Relaxed structures from a DFT study of In on Ge's site in GeO2 (P42/mnm)

They can include metastable forms and reference structures, such as a clean host or a free molecule. Learned potentials proposed many of the starting structures, and made any amorphous part.

A periodic cell (Ge31InO64, charge +1), relaxed in DD-RSH-CAM with forces of up to 0.12 eV/Å left:
96
Lattice="0 8.8233 -5.7402 8.8233 0 -5.7402 -8.8233 0 -5.7402" pbc="T T T"
O 0.901 7.919 -15.614
O -1.34 7.461 -14.357
O 0.85 3.559 -12.929
O -0.848 5.256 -12.918
Ge -2.196 6.609 -12.914
Ge 2.2 6.62 -12.918
O -3.56 7.966 -12.913
O 0.831 7.989 -12.899
O 5.261 7.97 -12.929
O -1.334 3.015 -11.484
O 3.085 3.106 -11.484
Ge 0 4.402 -11.483
Ge 4.382 4.438 -11.487
O -3.054 5.747 -11.485
O 5.714 5.736 -11.484
O 1.35 5.77 -11.484
O -5.793 7.463 -11.482
O -1.359 7.461 -11.484
O 3.05 7.471 -11.484
Ge 0 8.82 -11.481
Ge 4.418 8.82 -11.483
O 5.243 3.577 -10.056
O -5.224 5.221 -10.058
O -0.849 5.256 -10.05
Ge -2.198 6.607 -10.054
Ge 2.201 6.619 -10.05
O -3.561 7.965 -10.055
O 0.833 7.987 -10.064
Ge -2.229 2.225 -10.013
Ge 2.237 2.242 -10.05
O -3.552 3.549 -10.041
O 0.85 3.557 -10.038
O 3.548 5.273 -10.032
Ge -6.505 6.502 -10.036
Ge 6.579 6.584 -10.05
O 5.263 7.97 -10.038
O -0.93 0.926 -9.822
Ge -4.408 0.007 -8.608
O 1.359 1.337 -8.617
O -3.106 1.387 -8.579
O 5.718 1.388 -8.647
O -5.76 3.056 -8.622
O -1.391 3.102 -8.579
O 3.061 3.057 -8.605
O 7.432 3.102 -8.647
Ge -4.4 4.397 -8.594
Ge -0.011 4.404 -8.608
Ge 4.422 4.398 -8.631
O -7.458 5.755 -8.624
O -3.059 5.757 -8.622
O 1.368 5.752 -8.604
O 5.763 5.759 -8.605
O -5.758 7.455 -8.624
O -1.34 7.459 -8.613
O 3.067 7.452 -8.604
Ge -0.083 0.08 -8.486
O 0.903 7.917 -7.352
O -5.274 0.84 -7.178
O 3.564 0.845 -7.178
Ge -6.587 2.241 -7.178
Ge -2.25 2.246 -7.163
Ge 2.211 2.193 -7.174
Ge 6.593 2.227 -7.213
O -3.58 3.576 -7.172
O 0.854 3.557 -7.173
O 5.27 3.55 -7.185
O 3.598 5.222 -7.168
O -5.278 5.275 -7.197
O -0.843 5.271 -7.178
Ge 2.317 6.503 -7.189
Ge -2.244 6.584 -7.178
O -0.89 0.887 -7.102
Ge -4.406 0.013 -5.743
In 8.68 0.14 -5.743
O 5.804 1.331 -5.744
O -7.369 1.419 -5.743
O -3.092 1.382 -5.743
O 1.359 1.356 -5.744
O -1.385 3.089 -5.743
O 3.073 3.05 -5.744
Ge -0.016 4.403 -5.743
Ge 4.459 4.361 -5.742
O 1.358 5.79 -5.742
O -1.422 7.366 -5.743
O -0.888 0.885 -4.38
O -5.274 0.841 -4.309
O 3.564 0.846 -4.31
Ge -2.249 2.246 -4.323
Ge 2.213 2.194 -4.314
O 0.855 3.557 -4.315
O -0.844 5.271 -4.309
Ge -0.082 0.078 -3.001
Ge -4.407 0.007 -2.88
O 1.361 1.337 -2.872
Ge -0.011 4.403 -2.88
O -0.931 0.927 -1.667
